| Compound | Symmetry | experiment | Theory | Remark | Result |
|---|---|---|---|---|---|
| Rb7Na3Er4(IO3)F21 | R3m | - | HSE06 | 4f levels left out | computed smallest direct gap 6.46 eV |
| rhombohedral magnesium telluride (MgTe) | #160 | MgTe (wurtzite, P63mc): density 3.85 g/cm³; MgTe (zincblende, F-43m): band gap 3.4 eV (direct, low temperature) | HSE06+D3 | - | computed smallest direct gap 3.53 eV; mass density 3.94 g/cm3; decomposition energy ΔEd (compound minus competing phases) 68 meV/atom |
| rhombohedral LaBi2Te4I | #160 | - | HSE06 | - | computed smallest direct gap 1.36 eV |
| monoclinic indium gallium nitride (In3GaN4) | #8 | - | HSE06 | - | computed smallest direct gap 1.06 eV; mass density 6.79 g/cm3; decomposition energy ΔEd (compound minus competing phases) 102 meV/atom |
| cubic Si28B4C31 | #215 | - | r²SCAN | - | computed smallest direct gap 0.84 eV |
| triclinic Ga3OCl5 | #2 | - | HSE06 | - | computed smallest direct gap 4.86 eV |
| tetragonal tin sulfide (SnS) | #129 | SnS (orthorhombic, Pnma): smallest direct gap 1.3 eV (bulk) | HSE06 | - | computed smallest direct gap 0.72 eV |
| rhombohedral GaGe2Si4As | #160 | - | HSE06 | - | computed smallest direct gap 1.44 eV |
| Ag3HgPO4 | P1 | - | HSEsol | - | computed smallest direct gap 2.46 eV; mass density 7.98 g/cm3; decomposition energy ΔEd (compound minus competing phases) -2 meV/atom |
| orthorhombic Ag2HfTiO2(AsO4)2 | #33 | - | HSE06 | - | computed smallest direct gap 4.03 eV |
| Ca4CoHf5Ti5TaO28 | P1 | - | HSE06 | - | computed smallest direct gap 4.20 eV; computed Eg^SOC 4.17 eV |
| orthorhombic InO(OH) | #31 | optical gap 3.7 eV (at an unstated temperature, by diffuse reflectance, on a powder) | HSE06 | - | computed smallest direct gap 3.61 eV |
| orthorhombic ScBr2F | #71 | - | HSE06 | - | computed smallest direct gap 4.25 eV |
| trigonal (SF3)(BF4) | #144 | - | HSE06+D3 | - | computed smallest direct gap 7.95 eV; mass density 2.06 g/cm3; decomposition energy ΔEd (compound minus competing phases) 9 meV/atom |
| ZnAlAsSe | Pmm2 | - | r²SCAN | - | computed smallest direct gap 1.55 eV |
| orthorhombic Ca3(BO3)2 | #58 | - | HSE06 | - | computed smallest direct gap 6.20 eV |